Simulation summary

Formula  Space group  Case  Theory  Remark  Result  measured
orthorhombic La₂CuGa  Pmmn  -  r2SCAN meta-GGA  -  average Bader volume per La atom 24.6 Å³; average Bader volume per Cu atom 23.0 Å³; average Bader volume per Ga atom 27.3 Å³  -
tetragonal La₂Ni₃IrGa₄  P-4m2  -  r2SCAN meta-GGA  -  iridium 5d occupation number per atom 8.0; centroid of the occupied Ir 5d PDOS (EF = 0) -2.85 eV; gallium 4s occupation number per atom 1.2; centroid of the occupied Ga 4s PDOS (EF = 0) -6.69 eV; gallium 4p occupation number per atom 2.3; centroid of the occupied Ga 4p PDOS (EF = 0) -2.94 eV  -
CrTi(PO4)3  P1  -  r²SCAN+U  -  average Bader charge of Cr 2.31 e; average Bader charge of Ti 2.53 e; average Bader charge of P 3.91 e; average Bader charge of O -1.38 e  -
tetragonal Mg₂SnSiP₄  I-4  -  r2SCAN meta-GGA  -  density of states effective mass for electrons 0.96 m0; effective density of states in the conduction band at 300 K 2.4e+19 cm⁻³; CB1–CB2 separation 0.16 eV; hole effective mass 0.76 m0; density-of-states mass md* for holes 1.4 m0; valence band effective density of states Nv at 300 K 4.4e+19 cm⁻³  -
orthorhombic TlCuTeSe₃  Cmcm  -  r²SCAN+rVV10  -  interband contribution to ε2 at 3 eV 14; interband contribution to ε2 at 5 eV 6.0  -
orthorhombic YIr  Pnma  Mössbauer signal from 193Ir nuclei  r2SCAN meta-GGA  -  Ir IS vs. Ir metal 1.95 mm/s  -
trigonal SrYPt₂Zn₂  P-3m1  -  r2SCAN meta-GGA  -  unscreened plasma energy of the conduction electrons 4.82 eV; lowest unscreened intraband plasma energy over electric-field directions 3.07 eV; lowest plasmon frequency 11.97 eV; plasmonic FOM (−Re ε/Im ε) at 633 nm 0.46; solar absorptance of an opaque sample 41 %; daylight transmittance of a 10 nm film 36 %  -
rhombohedral Ta₃Mo(PO₄)₆  R3  -  HSE06 hybrid DFT  -  calculated direct gap Eg^dir 2.51 eV  -
tetragonal Rb₂SeBr₄Cl₂  I4/mmm  -  r²SCAN+rVV10 shifted to the HSE06 gap  -  calculated E_onset − Eg 0.41 eV; threshold energy for direct absorption of 10 per micrometer 2.90 eV; direct absorption coefficient at 589 nm 0.00 per μm; photovoltaic efficiency limit of a 0.5 μm film from direct optical transitions 5.3 %  -
orthorhombic SrPdAl₂  Cmcm  -  r2SCAN meta-GGA  -  interband contribution to ε2 at 3 eV 8.6; interband contribution to ε2 at 5 eV 4.0  -
monoclinic Mg₄AgSn  C2/c  -  r2SCAN meta-GGA  -  CIELAB lightness L* 90; CIE a* 0.00; b* value -1; C* 1  -
triclinic RbCuNb₃Cl₉  P-1  -  HSE06 hybrid DFT  -  calculated band gap 1.57 eV  -
cubic Sr₂Rh₂O₇  Fd-3m  -  r2SCAN meta-GGA  -  formation energy per atom -1.61 eV atom⁻¹  -
monoclinic AgZnAl₄  C2/m  -  r2SCAN meta-GGA  -  nearest-neighbour Zn–Al distance 2.76 Å; nearest-neighbour Ag–Al distance 2.79 Å  -
tetragonal Y₃RuPt₂  P4/mmm  -  r2SCAN meta-GGA  -  CIELAB lightness L* 78; CIE a* 3; b* value 12; C* 12  -
La6CO5  C2/m  -  r2SCAN meta-GGA  -  Vzz(C) -0.13 ×10²¹ V/m²; η of the EFG at C 0.17  -
monoclinic K₂CrNp₂Se₆  C2/m  -  r²SCAN+rVV10  -  μ_0M_s 0.36 T  -
monoclinic TlMnCr₂O₈  C2/m  -  r²SCAN+U  -  mean Mn spin magnetic moment including the spin polarization it induces 4 Bohr magnetons  -
triclinic C₂₀H₂₀CoN₆O₁₀  P-1  -  r²SCAN+rVV10  -  cobalt 3d occupation number per atom 7.2; Co 3d-band center vs. VBM (occupied states) -1.81 eV; carbon 2p occupation number per atom 2.6; C 2p-band center vs. VBM (occupied states) -6.11 eV; oxygen 2p occupation number per atom 4.6; O 2p-band center vs. VBM (occupied states) -4.91 eV  -
CsV2Br8  P-1  -  r²SCAN+U+rVV10  -  Vzz(Cs) 1.76 ×10²¹ V/m²; η of the EFG at Cs 0.58; abs(CQ) for Cs 0.146 MHz; maximum cesium nuclear quadrupole resonance (NQR) frequency 0.030 MHz; Vzz(V) 2.95 ×10²¹ V/m²; η of the EFG at V 0.71  -
monoclinic Al(OH)₂Br·2H₂O  C2/c  -  r²SCAN+rVV10  -  aluminum 3p occupation number per atom 0.7; Al 3p-band center vs. VBM (occupied states) -4.15 eV; oxygen 2p occupation number per atom 5.1; O 2p-band center vs. VBM (occupied states) -3.57 eV; hydrogen 1s occupation number per atom 0.4; H 1s-band center vs. VBM (occupied states) -6.47 eV  -
Tl3Mg2NiF9  P-3m1  -  r²SCAN+U  -  Vzz(Mg) 0.013 ×10²¹ V/m²; η of the EFG at Mg 0.04; abs(CQ) for Mg 0.065 MHz; maximum magnesium nuclear quadrupole resonance (NQR) frequency 0.019 MHz; Vzz(Ni) 0.00 ×10²¹ V/m²  -
cubic PdAuSi  F-43m  -  r2SCAN meta-GGA  -  N(EF) with SOC 0.43 per eV per atom  -
tetragonal MgMnRu₂C  P4/mmm  -  r2SCAN meta-GGA  metallic, and in good metals electrons carry most of the heat  ratio of bulk to shear moduli (K/G) 1.80; longitudinal sound velocity 6.55 km s⁻¹; shear wave velocity 3.70 km s⁻¹; average sound velocity 4.11 km s⁻¹; Debye temperature 521 K; minimum lattice thermal conductivity κ_min 1.4 W/(m·K)  -
tetragonal RbBaUO₄  I4mm  -  r²SCAN+U  -  E above hull 0.0 meV atom⁻¹; crystallographic density Dx 6.64 g/cm³  -
monoclinic C₆H₅N₂O₆Rb  P2₁/c  -  r²SCAN+rVV10  -  mean atomic volume 10.6 Å^3/atom  volume 11.29 Å³/atom (293 K, diffraction)
tetragonal Zr₂GeSiSe₂  P-4m2  -  r2SCAN meta-GGA  -  reflectance trough wavelength 670 nm; reflectance R(λ_dip) 41 %  -
tetragonal La₂Pd₄InSb₃  P-4m2  -  r2SCAN meta-GGA  -  lanthanum 5d occupation number per atom 2.1; centroid of the occupied La 5d PDOS (EF = 0) -2.32 eV; lanthanum 4f occupation number per atom 0.2; centroid of the occupied La 4f PDOS (EF = 0) -1.71 eV; palladium 4d occupation number per atom 9.3; centroid of the occupied Pd 4d PDOS (EF = 0) -3.38 eV  -
C16H13IN2S  P-1  -  r²SCAN+rVV10  -  hole effective mass along [100] 5.8 m0  -
Li3DyEr2Te6  C2/m  -  r²SCAN+rVV10  -  density of states effective mass for electrons 1.1 m0; effective density of states in the conduction band at 300 K 2.8e+19 cm⁻³; CB1–CB2 separation 0.40 eV; hole effective mass 0.58 m0; density-of-states mass md* for holes 2.0 m0; valence band effective density of states Nv at 300 K 6.9e+19 cm⁻³  -
orthorhombic ThCoGe  Cmcm  -  r2SCAN meta-GGA  -  average Bader charge of Th 1.70 e; average Bader charge of Co -0.66 e; average Bader charge of Ge -1.04 e  -
monoclinic Zr₂FeGe₂  C2/m  -  r2SCAN meta-GGA  -  Vzz(Fe) 2.75 ×10²¹ V/m²; η of the EFG at Fe 0.53  -